Computed values

## La2Yb (space group I4/mmm)
DFT (r2SCAN) results
volumetric mass density: 6.75 g cm⁻³
cohesive energy of the solid: 3.29 eV per atom

## Li2SbO(PO4) (space group P4/ncc)
DFT (r2SCAN) results
cell volume per atom: 12.8 Å³/atom

## CuHgAlCl6 (space group C2)
hybrid DFT (HSE06) results
calculated band-gap energy: 2.87 eV

## TlYSe2 (space group R-3m)
hybrid DFT (HSE06) results
calculated direct band gap: 2.60 eV

## Lu2PbC (space group P6_3/mmc)
r²SCAN+rVV10 results
formation energy per atom: -0.71 eV per atom

## Na2ZnSnO4 (space group P2/m)
r²SCAN, of the electrons alone, at long wavelengths results
refractive index: 1.859
linear birefringence: 0.203

## LaOBr3 (space group P2_1)
r²SCAN+rVV10 results
cell volume per atom: 25.7 Å³/atom

## Rb2Te (space group Pnma)
DFT (r2SCAN) results
average electron effective mass: 0.28 mₑ

## Cu4TiTe4 (space group I-42m), temperature: 300
Boltzmann equation in PET-MAD, on a structure that the potential relaxed and DFT didn't results
orientationally averaged κ_ph at room temperature from the BTE with MLIP force constants: 4.59 W/mK
κ_L along the highest-κ_L direction (BTE, MLIP, 300 K): 4.72 W/mK
lattice thermal conductivity along the least conductive direction at room temperature (BTE, machine-learned potential): 4.33 W/mK
ratio of maximum to minimum directional lattice thermal conductivity at room temperature from the Boltzmann transport equation with a machine learning interatomic potential: 1.09
mean phonon thermal conductivity κ_ph at room temperature for isotopically pure material (Boltzmann transport, machine-learned force field): 4.63 W/mK
mean ratio of phonon linewidth to phonon frequency at room temperature from the Boltzmann equation with MLIP force constants: 1.7 %

## Be2SnS4 (space group I-4)
DFT (r2SCAN) results
volumetric mass density: 3.29 g cm⁻³
energy above the convex hull of competing phases: 71 meV/atom

## MnThSe3 (space group Cmcm)
DFT (r2SCAN) results
largest atom-resolved magnetic moment: 4.32 μ_B
saturation magnetization: 0.00 T
energy of the lowest non-ferromagnetic order relative to the ferromagnetic state: -28 meV per magnetic atom

## Ga2Sb2Te5 (space group R3m)
r²SCAN+rVV10 results
formation energy per atom: -0.24 eV per atom

## BiAlCl6 (space group P-1)
r²SCAN+rVV10 results
highest nuclear quadrupole resonance frequency of ²⁰⁹Bi: 82.9 MHz

## Na2LiB3O6 (space group C2/c)
DFT (r2SCAN) results
remark: without LO-TO splitting
highest phonon wavenumber at q = 0 (without LO–TO splitting): 1583 cm⁻¹

## La2RuCu (space group Fm-3m)
DFT (PBEsol) results
cell volume per atom: 22.1 Å³/atom

## Sr3CaF8 (space group Pm-3m)
DFT (r2SCAN) results
ε(0): 7.0

## Pb5Al2Te8 (space group P-3m1)
r²SCAN+rVV10 results
formation energy per atom: -0.44 eV per atom

## Li5Hg3 (space group P4/mmm)
r²SCAN+rVV10 results
formation energy per atom: -0.33 eV per atom

## K3BaHTe2 (space group I4mm)
DFT (r2SCAN) results
net magnetic moment μ: 0.00 μ_B/atom

## BiSbO3 (space group P2_1/c)
r²SCAN+rVV10 results
cell volume per atom: 16.1 Å³/atom

## TiTa2S6 (space group P-31m)
DFT (r2SCAN) results
transport spin polarisation P_t (negative for minority spin): 0.0 %
lowest plasma frequency ω_p along any direction: 1.68 eV
largest principal value of the plasma frequency tensor: 4.79 eV
electron mean free path–resistivity product λρ_0: 16.6 10⁻¹⁶ Ω m²
ρλ along the best axis: 11.8 10⁻¹⁶ Ω m²
ρ_0λ along the worst transport axis: 91.9 10⁻¹⁶ Ω m²

## Sc2Cr3O12 (space group Ia-3d)
DFT (r2SCAN) results
remark: without LO-TO splitting
highest phonon wavenumber at q = 0 (without LO–TO splitting): 1038 cm⁻¹

## CdCN2 (space group R-3m), compare: mixture
DFT (LDA) results
volume in the local-density approximation: 12.51 Å³/atom
LDA formation energy: -0.048 eV per atom
observed: volume = 13.10 Å³/atom (diffraction)

## ZrCl2 (space group P63/mmc)
DD-r²SCANH with spin-orbit coupling results
bandgap difference (lowest direct − fundamental, DD-r2SCANH): 0.59 eV